Simulation summary

[r2SCAN+rVV10] AgBS₂ [I4̄2d, tetragonal]: net magnetization = 0.00 μ_B/atom
[the study of doping limits (r2SCAN, against HSE06's band edges)] In₅As₃P₂ [Imm2, orthorhombic]: depth of the n-type pinning level below the bottom of the conduction band = -1.16 eV, p-type Fermi-level pinning energy above the valence-band maximum = -0.51 eV
[evGW0] rhombohedral lanthanum tungsten nitride: calculated band gap Eg = 2.09 eV [experiment: band gap = 1.2 eV (powder)]
[DFT (r2SCAN)] hafnium sulfide Hf₅S₈ [R3̄m, rhombohedral]: net magnetization = 0.00 μ_B/atom
[DFT (r2SCAN)] (101̄7) intermetallic Mg₃Ni₅Pt surface [R3̄m, rhombohedral]: E_surf = 1.85 J/m2
[DFT (r2SCAN)] (001) molybdenum monoboride surface [Pnma, orthorhombic]: E_surf = 3.08 J/m2
[hybrid DFT (HSE06)] calcium hafnium oxide Ca₂HfO₄ [Pbca, orthorhombic]: calculated band gap Eg = 6.07 eV
[DFT (r2SCAN)] lanthanum cadmium arsenide La₂CdAs₄ [Pm, monoclinic]: ΔHf = -1.08 eV per atom
[DFT (r2SCAN)] intermetallic ZrFeAl [Imma, orthorhombic]: B0 = 119 GPa
[DFT (r2SCAN)] lanthanum platinum oxide LaPtO [Cmcm, orthorhombic]: mass density = 9.74 g cm⁻³, atomisation energy per atom = 6.43 eV per atom, density of states at the Fermi level = 0.12 per eV per atom
[DFT (r2SCAN)] Ca₂Sn₃GeP₄ [R3̄m, rhombohedral]: ΔHf = -0.38 eV per atom
[hybrid DFT (HSE06)] MgSn(CO₃)₂ [R3̄, rhombohedral]: calculated band gap Eg = 4.90 eV
[r2SCAN+rVV10] La5ON4 [I4/m], (100) surface: E_surf = 1.10 J/m2
[DFT (PBEsol)] (170) intermetallic Nd₂NiIn surface [Cmcm, orthorhombic], NSP calculation: work function Φ = 3.30 eV
[r2SCANh] SrIn2O4 [Pnma]: ΔHf = -2.24 eV per atom
[DFT (r2SCAN)] ScVN [P4/nmm]: maximum local moment m_max = 0.83 μB, μ0M = 0.10 T, abs(P(EF)) = 15 %, energy of the lowest non-ferromagnetic order relative to the ferromagnetic state = -22 meV per magnetic atom
[DFT (r2SCAN)] intermetallic LiRhCdSn [F4̄3m, cubic]: average volume per atom = 16.7 Å³ per atom
[DFT (r2SCAN)] BiTi8O7 [Cmmm]: calculated band gap Eg = 0.00 eV
[DFT (r2SCAN)] intermetallic Ni₉Zn₂Al₇ [P3̄1m, trigonal]: ΔHf = -0.58 eV per atom
[r2SCAN+U (on a learned potential's structures, which DFT didn't relax again where its forces were small, with any size correction from that potential's own relaxations)] copper hafnium tantalum oxide Cu₃HfTa₃O₁₁ [C2/c, monoclinic] (remark: here with no correction for the supercell's size): activation energy for oxygen migration by the vacancy mechanism along the most favourable path = 0.60 eV
[DFT (r2SCAN)] Ca₁₀Ti₉H₄O₂₆ [Pm, monoclinic]: average volume per atom = 11.5 Å³ per atom
[G0W0 from r2SCAN] CrVO4-type InPO4 [Cmcm]: calculated smallest vertical QP gap minus fundamental QP gap (G₀W₀ without e–h interaction) = 0.30 eV
[r2SCAN+rVV10] NaLiSb2Se4 [Imma]: mass density = 5.07 g cm⁻³, decomposition energy ΔEd (compound minus competing phases) = 25 meV atom⁻¹, atomisation energy per atom = 3.10 eV per atom
[DFT (r2SCAN)] zinc zirconium nitride ZnZr₈N₄ [I4/m, tetragonal], (110) slab: E_surf = 1.85 J/m2
[r2SCAN+rVV10] rubidium gallium selenide RbGaSe₂ [C2/c, monoclinic], (101̄) slab: E_surf = 0.44 J/m2
[hybrid DFT (HSE06)] Th3O4Te2 [I4/mmm]: calculated min. direct gap = 1.57 eV
[DFT (r2SCAN)] silicon carbide [P6₃mc, hexagonal]: shear modulus μ = 187 GPa, Young's modulus E = 437 GPa [experiment: SiC (alpha, P63mc): shear modulus = 178 GPa (ceramic, 298 K, sintered, >98 wt% SiC, bulk density 3.14-3.18 g/cm3), Young's modulus = 483 GPa (single crystal, whisker, along its axis)]
[DFT (r2SCAN)] La₈RuTa₇O₃₁N [P1, triclinic]: ΔHf = -3.28 eV per atom
[DFT (r2SCAN)] (112̄0) intermetallic ZrSn₂ surface [P6₂22, hexagonal]: work function Φ = 3.93 eV
[DFT (r2SCAN)] (010) intermetallic BaCuGa surface [C2/m, monoclinic]: work function Φ = 1.92 eV
[DFT (r2SCAN)] Be₂Si₂C₃ [I4̄m2, tetragonal]: shear modulus μ = 216 GPa, Young's modulus E = 488 GPa
[derived from HSE06, and from the study of a defect (r2SCAN, against HSE06's band edges)] rubidium aluminum titanium oxide RbAlTiO₄ [Pna2₁, orthorhombic], H interstitial: formation energy of H⁺ with the Fermi level at the H donor level = 2.16 eV